First-principles data

| Crystal | Symmetry | Case | Theory | Remark | Result | observed |
|---|---|---|---|---|---|---|
| CaMgTe₂ (calcium magnesium telluride) | R3̄m | under biaxial strain of -2.4% in the (0001) plane | PBEsol on HSE06 bands+SOC | - | directionally averaged electron mobility at 300 K 97.53 cm²/Vs; electron mobility (strain-plane average, 300 K) 78.91 cm²/Vs; electron mobility perpendicular to the strained plane at 300 K 134.8 cm²/Vs; p-type carrier mobility at 300 K (orientational average) 75.98 cm²/Vs; hole mobility at 300 K averaged over directions in the strained plane 96.25 cm²/Vs; out-of-plane hole mobility at 300 K (normal to the strain plane) 35.44 cm²/Vs | - |
| PdSn intermetallic | P6₃/mmc | - | PBEsol+DMFT | - | long-time d-shell moment in the paramagnet (maximum over sites) 0.021 μ_B; largest instantaneous d-shell magnetic moment 0.712 μ_B; quasiparticle mass renormalisation 1.020 | - |
| InN₂STi₄ | P6̄m2 | - | SevenNet-l3i5 (machine-learned potential) | - | formation enthalpy -1.39 eV atom⁻¹ | - |
| CaMgPd2Ga2 | P-3m1 | - | PET-OMAD-S (machine-learned potential) | - | average volume per atom 18.7 Å^3/atom | - |
| SrCaHgF₆ (strontium calcium mercury fluoride) | Imm2 | - | DFT-PBEsol | - | bulk modulus B_0 86 GPa | - |
| B20 RuGe | P213 | -1% uniaxial strain along [111] | BEEF-vdW | without LO-TO splitting | highest-frequency Γ mode without LO–TO splitting 291 cm^-1 | - |
| ordered FrNaTe₀.₇₅Se₀.₂₅ | I4mm | - | DFT-HSE06 | - | lowest optical phonon frequency at Γ (imaginary shown as negative) 27.55 cm^-1 | - |
| delta′-NNb | - | - | DFT-HSE06 | without LO-TO splitting | highest-frequency Γ mode without LO–TO splitting 693 cm^-1 | - |
| h-BN-type MgO | - | under 8 GPa | PET-OMat-S (machine-learned potential) | - | orientation-averaged phonon thermal conductivity at 300 K 89.84 W/(m·K); lattice thermal conductivity κ_⊥ (normal to c) at 300 K 63.60 W/(m·K); c-axis lattice thermal conductivity at 300 K 142.3 W/(m·K); κ_l,avg (300 K, no isotope scattering) 97.61 W/(m·K) | MgO (Fm-3m) at ambient pressure: thermal conductivity = 36 W/(m K) (filler material), thermal conductivity = 52 W/(m K) (300 K, handbook value); MgO (cubic, Fm-3m) at ambient pressure: thermal conductivity = 36 W/(m K) |
| CuFSrTe | P4/nmm | uniaxial strain ∥ [100]: -1.2% | DFT-HSE06 | - | calculated lowest direct band-gap energy E_dir 2.542 eV | - |
| BeGeHgS₄ | I4̄ | fixed BeHgGeSe₄ cell | DFT-HSE06 | - | calculated lowest direct band-gap energy E_dir 2.210 eV | - |
| MgO₂ (magnesium oxide) | Immm | - | DFT-HSE06 | - | calculated band gap 3.97 eV | MgO2 (Pa-3): optical gap = 4.41 eV (nanostructure, UV-Vis absorption) |
| MgLi₂TiSe₄ (magnesium lithium titanium selenide) | I4̄ | - | DFT-HSE06 | - | formation enthalpy -1.31 eV atom⁻¹ | - |
| Al3Ni2 | Immm | +1% biaxial strain in the (100) plane | DFT-PBEsol | without LO-TO splitting | highest-frequency Γ mode without LO–TO splitting 352 cm^-1 | - |
| CsO₈P₂Rb₂Sc | P3̄m1 | - | DFT-HSE06 | - | density 4.080 g/cc; average nearest-neighbour interatomic distance 1.894 Å; unit-cell parameter a 5.537 Å; cell parameter along the c axis 8.256 Å; average nearest-neighbor distance at the 7-coordinate Rb site 2.929 Å | - |
| D019 Fe₃Ga | - | under biaxial strain of +1.6% in the (101̄0) plane | PBEsol+SOC | - | average DOS within approximately ±0.2 eV of the Fermi level 0.707 states/eV per atom; largest single-site spin moment (m_max) 2.218 μ_B; largest single-atom μ_orb (magnitude) 0.054 μ_B | unstrained Fe3Ga (Fm-3m): ordered moment = 1.7 μB (for Fe) |
| CuInTe₂ (copper indium telluride) | Pmn2₁ | - | PET-MAD-S 1.6 (machine-learned potential) | - | θ_D from elastic constants 181.0 K | CuInTe2 (chalcopyrite, I-42d): Debye temperature = 195 K |
| CSi | P4₂/mnm | - | PET-MAD-S 1.6 (machine-learned potential) | - | average volume per atom 10.8 Å^3/atom | CSi (24-layer polytype, R3m): volume = 10.37 Å³/atom (diffraction) |
| LaPdSi | I41md | - | MACE-MPA-0 (machine-learned potential) | without LO-TO splitting | highest-frequency Γ mode without LO–TO splitting 270 cm^-1 | - |
| Al₄As₄InN | Imm2 | - | optB88-vdW | - | formation enthalpy -0.51 eV atom⁻¹ | - |
| MgCdO2 | R-3m | +0.8% biaxial strain in the (0001) plane | PET-OMAD-S (machine-learned potential) | - | average volume per atom 11.3 Å^3/atom | - |
| Ba2LaAgF8 | I4/mmm | - | DFT-PBEsol | - | elastic stiffness constant C33 109.7 GPa; elastic stiffness constant C44 18.29 GPa; VRH Poisson's ratio 0.364; isotropic aggregate V_P 4.098 km s⁻¹; S-wave velocity of the polycrystalline material 1.897 km s⁻¹; θ_D from elastic constants 244.7 K | - |
| Sc2WN4 | Fddd | - | DFT-PBEsol | - | lowest optical phonon frequency at Γ (imaginary shown as negative) 74.33 cm^-1 | - |
| Ta₂WRu₂ intermetallic | I4mm | fixed Ta₂WMo₂ cell | WC | - | average DOS within approximately ±0.2 eV of the Fermi level 1.423 states/eV per atom | - |